DFT results

1. Mn3Co4Al intermetallic (space group I4/mmm): r²SCAN + spin-orbit coupling orbital moments (spins along c, Co) 0.021 μB, orbital moments (spins along a, Co) 0.020 μB
2. V2SnC MAX phase: r²SCAN log moment slope with log volume 23.3
3. LaZn4 on AlGaSb2(001): r²SCAN with HSE06 band edges (remark: this method failed its lab check) electron barrier 0.17 eV, hole barrier 0.68 eV
4. PbFeBrCl4 (space group P-1): r²SCAN+U+rVV10 distance to the next valence band of its spin 0.03 eV
5. NiPdPtAl (space group Pmmm): r²SCAN + spin-orbit coupling orbital moments (spins along c, Ni) 0.040 μB, orbital moments (spins along c, Pd) 0.008 μB, orbital moments (spins along c, Al) 0.000 μB, orbital moments (spins along b, Ni) 0.001 μB
6. manganese chromium telluride (MnCr3Te8) (space group R-3m): r²SCAN + spin-orbit coupling magnetic anisotropy constant -1.78 MJ/m³, magnetic anisotropy energy -0.89 meV per magnetic atom
7. 3R-Y2Ni7: r²SCAN states at Fermi level 0.76 per eV per atom, unenhanced Sommerfeld coefficient 16.20 mJ/(mol K²); vs measured: Sommerfeld coefficient = 52.29 mJ/(mol K²) (at low temperatures, by calorimetry, on a polycrystal)
8. Sr6AgZn (space group I4/mmm): r²SCAN states at Fermi level 0.60 per eV per atom, unenhanced Sommerfeld coefficient 11.28 mJ/(mol K²)
9. TaN/AlGaSb2(001) stack: r²SCAN interface energy 0.86 J/m²
10. ZnSe (space group R3m): r²SCAN + spin-orbit coupling undoped conductivity over relaxation time (a, 900 K) 6.3e-05 ×10¹⁸ per Ω m s, undoped conductivity over relaxation time (c, 900 K) 6.8e-05 ×10¹⁸ per Ω m s
11. BaCl2·H2O (space group Pnma), electrons: HSE06 + spin-orbit coupling Seebeck coefficient at 900 K (doping 1e+18 per cm³) -547 μV/K, Seebeck coefficient at 900 K (doping 1e+19 per cm³) -352 μV/K, Seebeck coefficient at 900 K (doping 1e+20 per cm³) -179 μV/K, Seebeck coefficient at 900 K (doping 1e+21 per cm³) -74 μV/K
12. Na2PtSe2 (space group Cmc21), As on Se's site, site 4a at 0 0.22 0.5: HSE06 transition level above valence band (0/-1) 1.03 eV, transition level below conduction band (0/-1) 0.80 eV
13. BaAu2Ga5 intermetallic (space group Immm), Mössbauer hyperfine parameters of 197Au: r²SCAN quadrupole splitting (Au) 0.84 mm/s, field gradient Vzz (Au) 7.86 ×10²¹ V/m², field gradient's asymmetry (Au) 0.19
14. CrRu5 intermetallic (space group Amm2): r²SCAN + spin-orbit coupling orbital moments (spins along [0 0.20 1], Cr) 0.008 μB, orbital moments (spins along [0 1 −0.01], Cr) 0.011 μB
15. CaYCuTe2Se (space group Cmcm): r²SCAN + spin-orbit coupling (remark: The undoped crystal's own electrons and holes change the coefficient by 10 μV/K or more up to 10¹⁹ per cm³ at 900 K, and the second set's often at heavier doping and lower temperature too. Those values hang on the gap, and on giving electrons and holes the same relaxation time. r2SCAN usually makes a gap too narrow. HSE06 gives these bands a gap of 1.01 eV) undoped Seebeck coefficient (c, 300 K) 519 μV/K
16. Ti8Ir2Ga intermetallic (space group C2/m), Mössbauer hyperfine parameters of 193Ir: r²SCAN quadrupole splitting (Ir) 0.70 mm/s, field gradient Vzz (Ir) 4.52 ×10²¹ V/m², field gradient's asymmetry (Ir) 0.06